AlGaIn₂N₄ [Cm] / DFT (PBE) (remark: without LO-TO splitting) / maximum zone-center phonon frequency (no LO-TO splitting): 671 cm^-1
VYSr₃O₆ [C2/c] / PBE+U / a: 9.507 Å / unit cell dimension b: 9.899 Å / c-axis lattice parameter: 6.907 Å / conventional unit-cell parameter β: 93.40 °
Nb₂LiKO₆ [R3m], under biaxial strain of +0.8% in the (0001) plane / DFT (PBE) (remark: doubtful) / hole effective mass mh* harmonically averaged over directions: 2.333 m0
Mo₃W₂Al [Pm], under biaxial strain of +2% in the (100) plane / DFT-LDA / calculated band gap: 0.00 eV
2H-CuGaO2 [P63/mmc] / DFT (PBE) (remark: without LO-TO splitting) / maximum zone-center phonon frequency (no LO-TO splitting): 717 cm^-1; vs experimental value: CuGaO2 (rhombohedral delafossite, R-3m): highest zone-centre phonon 729 cm⁻¹ (Raman spectroscopy)
CoNi3Si8 [Pmmm] / r2SCAN meta-GGA (remark: doubtful) / mean density of states in a window of roughly ±0.4 eV centred on EF: 0.180 states/eV per atom
LaB6 [Pm-3m], +3% shear strain between [110] and [001] / PET-OMat-S (machine-learned potential) (remark: without LO-TO splitting) / maximum zone-center phonon frequency (no LO-TO splitting): 1259 cm^-1; vs experimental value: unstrained LaB6 (Pm-3m): highest zone-centre phonon 1256 cm⁻¹ (single crystal, A1g mode, highest of the Raman-active modes, Raman scattering)
GaInNAs [P3m1] / PET-MAD-S 1.6 (machine-learned potential) / ΔHf: 0.10 eV/atom
ZnGaInO₄ [R3m], +0.5% [112̄0] uniaxial strain / SevenNet-l3i5 (machine-learned potential) / energy relative to the unstrained structure: 0.133 meV/atom / applied uniaxial stress (σ > 0 for tension): 0.698 GPa
In₂BAlN₄ [Pm] / DFT (PBEsol) / wavenumber of the lowest-lying optical phonon at the Brillouin zone centre (negative if imaginary): -407.5 cm^-1
TaAl5 [P6322] / DFT-LDA (remark: doubtful) / mean density of states in a window of roughly ±0.4 eV centred on EF: 0.477 states/eV per atom
GeBi2STe3, sheet / DFT-LDA (remark: doubtful) / ionization potential (IP): 5.48 eV